First-principles data

At the PBEsol level, ordered Sn₁.₅Ge₁.₅N₄ (#174) (-1% uniaxial strain along [1-100]) shows a calculated energy band gap of 0.77 eV. At the r2SCAN level, Bi4PO4I (C2/m) shows an electron effective mass m* of 0.19 m_e. According to PBEsol, Pb3CdSe4 (C2/m) (+3% biaxial strain in the (100) plane) has a volume per atom of 27.5 Å^3/atom. According to PET-OMat-S (machine-learned potential), In4Ga3Sb7 (R3m) has an arithmetic mean of the Voigt and Reuss shear moduli of 19.77 GPa, a Young's modulus (Voigt–Reuss–Hill average) of 50.47 GPa, a second-order elastic constant C11 of 67.43 GPa, a second-order elastic constant C12 of 25.22 GPa, a second-order elastic constant C13 of 19.49 GPa and a second-order elastic constant C33 of 75.79 GPa. According to PBEsol, ZnCsCl₃ (#166) (remark: doubtful) has a hole conductivity effective mass (directional harmonic mean) of 1.166 m_e. At the rigid-ion Morse (force field) level, ordered Mg₀.₂₅Zn₀.₇₅O (#8) (-2.4% biaxial strain in the (100) plane) (remark: without LO-TO splitting) shows an ω_max(Γ) of 674 cm-1. According to PET-OMat-S+D3(BJ) (machine-learned potential), an ultrathin sheet of ordered W₀.₅Mo₀.₅Se₂ (remark: without LO-TO splitting) has an ω_max(Γ) of 339 cm-1. According to r2SCAN+D3(BJ), ordered Ba₀.₅Sr₀.₅TiO₃ (#123) (+0.5% uniaxial strain along [001]) has an electron effective mass m* of 0.62 m_e. At the revPBE level, VTiO₃ (#161) (at 5 GPa) shows a magnetic moment of 0.29 μB per atom. At the PBE level, In₂Fe₃ (#166) shows a lattice parameter a of 5.311 angstrom, a lattice parameter c of 19.91 angstrom, a ρ of 8.136 g/cm³ and a mean nearest-neighbour (NN) spacing of 2.582 angstrom. According to PBEsol, ordered Hf₀.₅Ti₀.₅O₂ (#125) (remark: doubtful) has an electron effective mass m* of 3.12 m_e. At the PBE level, Co₈WNb₂Ta (#160) (spins alternating (11-20) planes) shows a volume per atom of 12.5 Å^3/atom. According to PBEsol, VOTe (Pmn21) has a magnetic moment of 0.57 μB per atom. According to r2SCAN, rock-salt AgCl (Fm-3m) (+1.5% shear strain between [001] and [110]) has a calculated energy band gap of 1.38 eV. Measurements on unstrained AgCl (Fm-3m) find a band gap of 3.2 eV (indirect). According to PBEsol, TaBiCa₂O₆ (#25) (remark: doubtful: it includes the strain energy of another functional's geometry) has a formation energy per atom of -2.40 eV per atom. At the GFN1-xTB (tight binding) level, BP (P-6m2) (-1% biaxial strain in the (0001) plane) shows a frequency of the lowest Γ-point optical mode (negative values denote imaginary frequencies) of -280.4 cm-1. According to PBE, SnMgO₂ (#74) (Imma order) has a volume per atom of 17.9 Å^3/atom. At the HSE06@PBE level, pyrochlore Zr₂La₂O₇ shows a calculated energy band gap of 5.71 eV. At the PBE level, TaSiC₂ (#115) shows a ρ of 7.723 g/cm³, a mean nearest-neighbour (NN) spacing of 1.978 angstrom, a lattice parameter a of 3.231 angstrom, a lattice parameter c of 4.799 angstrom and a ⟨d⟩ from the Ta site to its 4 NNs of 2.088 angstrom. At the PBE+D3(BJ) level, SrO (P4/nmm) shows a volume per atom of 16.7 Å^3/atom. Experiment gives SrO (Fm-3m) a volume of 14.99 Å³/atom (diffraction). At the rVV10 level, Sn₂NiCo (#25) shows a magnetic moment of 0.10 μB per atom. According to r2SCAN, ordered Si₀.₅Ge₀.₂₅Sn₀.₂₅ (#115) (-0.5% biaxial strain in the (110) plane) has a lattice parameter a of 4.079 angstrom, a lattice parameter c of 5.771 angstrom, a ρ of 4.280 g/cm³, a mean nearest-neighbour (NN) spacing of 2.469 angstrom, a shortest Sn–neighbor distance in the first coordination shell of 2.562 angstrom and a distance from Sn to its farthest first-shell neighbor of 2.562 angstrom. At the r2SCAN level, TaVCN (P31m) (+1.5% uniaxial strain along [11-20]) shows an electronic density of states near the Fermi level (within about 0.4 eV) of 0.608 states/eV per atom, a strain-induced change in total energy of 3.439 meV atom⁻¹ and a uniaxial stress σ (positive in tension) of 7.241 GPa. At the PBE level, SnAg (#123) shows a volume per atom of 22.3 Å^3/atom.